M'-LuTaO4 (P2/c): calculated and measured properties

Electronic dielectric constant: lab: 4.18 (M'-type fergusonite, P2/a, ceramic, 300 K, infrared reflectivity fit) | calculated: PBEsol 4.807; r²SCAN shifted to the HSE06 gap 4.26; r²SCAN+D3(BJ) 4.403; EV93 4.511; r2SCAN 4.4; HSE06 4.15
Static dielectric constant: lab: 16.2 (M'-type fergusonite, P2/a, ceramic, 300 K, infrared reflectivity fit) | calculated: PBEsol 18; r2SCAN 18.05; r²SCAN+D3(BJ) 16.89
Volume: lab: 11.92 Å³/atom (diffraction) | calculated: PBE 12.25 Å³/atom; PET-MAD-S 1.6+D3(BJ) (machine-learned potential) 11.68 Å³/atom; LAK 12.24 Å³/atom; r²SCANh 11.84 Å³/atom; r2SCAN 11.95 Å³/atom; r²SCAN+U 11.89 Å³/atom; OFR2 11.77 Å³/atom; PET-MAD-S 1.6 (machine-learned potential) 11.81 Å³/atom; MACE-MPA-0 (machine-learned potential) 12.63 Å³/atom; PBEsol 11.8 Å³/atom; PET-OMAD-S (machine-learned potential) 12.46 Å³/atom; HSEsol 11.62 Å³/atom; r²SCAN+rVV10 11.73 Å³/atom; LDA 11.34 Å³/atom